Computed values

HSE06 predicts that Au4Pd3 (I4/mmm) has a volume of 16 Å³ per atom.
LDA gives SrCuSbF (P4/nmm) a density of states within about 0.2 eV of the Fermi level of 0.265 states/eV per atom.
r2SCAN predicts that ordered NaIn0.5Ga0.5S2 (I-4) has a lowest optical phonon at the zone centre (negative if imaginary) of 89.84 cm⁻¹.
DD-RSH-CAM gives zinc blende beryllium sulfide ((111) biaxial strain, ε_∥ = -1.5%, ε_⊥ = 0) a calculated smallest direct gap of 7.201 eV.
HSE06+BSE predicts that Ag3SO4F (P-43m) (8 GPa) has a binding energy of the lowest direct exciton of 0.737 eV and a refractive index at 589 nm with excitons of 1.891.
r2SCAN gives W3VGeSi7 (P4mm) a volume of 13 Å³ per atom.
PET-OMAD-S (machine-learned potential) gives MgHfIrIn (F-43m) a lowest optical phonon at the zone centre (negative if imaginary) of 118.1 cm⁻¹.
PBEsol gives CaBiSbTiO6 (R3) a mean electronic relative permittivity of 6.511 and a long-wavelength refractive index (mean over directions) of 2.552.
HISS gives ordered In0.6Ga0.4As0.8Sb0.2 (R3m) a volume of 27 Å³ per atom.
Experiment gives SiC (P63mc) a volume of 10.34 Å³/atom (diffraction). PBEsol gives 2H-SiC (P63mc) a volume of 10 Å³ per atom.
r2SCAN gives La4Au2O (I4/mmm) a density of states within about 0.2 eV of the Fermi level of 0.811 states/eV per atom.
PBE0 predicts that HfZr2S2Se4 (P3m1) (+1.5% (0001) biaxial strain) has a calculated band gap of 1.8 eV.
LDA gives ordered SiS0.5Te1.5 (Cm) (remark: doubtful: the gap is so narrow that the bands may be inverted) a hole mass (harmonic mean over directions) of 0.900 m_e.
PET-OMAD-S (machine-learned potential) gives HfIr (Pmma) a volume of 17 Å³ per atom.
LDA gives TiNbAl2 (Fm-3m) (on the lattice of TiNbRu2) (remark: doubtful) a density of states within about 0.2 eV of the Fermi level of 0.874 states/eV per atom.
optB88-vdW predicts that ordered Sn0.5Ge0.5Se0.5Te0.5 (P21/m) ([010] axis strained uniaxially by +2%) has an energy relative to the unstrained cell of 1.434 meV/atom and a uniaxial stress, positive in tension of 0.788 GPa.